Li₄₈MoO₂₂N in Pm, No. 6 / DFT-r2SCAN / cell volume per atom 8.1 Å³/atom
SiPSe in Pnna, No. 52 / r2SCAN+rVV10 / cell volume per atom 23.2 Å³/atom
MnTcO₅ in I-4, No. 82 / DFT-r2SCAN / cell volume per atom 13.0 Å³/atom
BaCdOTe in R3m, No. 160 / HSE06+D3 / cell volume per atom 27.0 Å³/atom
InSn₂Bi in I-42d, No. 122 / r2SCAN+rVV10 / cell volume per atom 37.0 Å³/atom
Ba₂NdFeO₆ in Fm-3m, No. 225 / r2SCAN+U / cell volume per atom 14.6 Å³/atom
LuPt₇ in Fm-3m, No. 225 / DFT-r2SCAN / cell volume per atom 16.0 Å³/atom
C15 HfW₂ / DFT-PBEsol / cell volume per atom 17.9 Å³/atom; vs measured: volume = 18.08 Å³/atom (diffraction)
BaTi₁₀Tc₈Ge₂ in P4/nmm, No. 129 / DFT-r2SCAN / cell volume per atom 17.6 Å³/atom
Ni₃MnO₆ in R3, No. 146 / r2SCAN+U / cell volume per atom 9.3 Å³/atom
CsBe₈Hf₈Te₈ in P2/m, No. 10 / r2SCAN+rVV10 / cell volume per atom 24.7 Å³/atom
Hf5Ge3Si in P63/mcm / DFT-r2SCAN / cell volume per atom 18.1 Å³/atom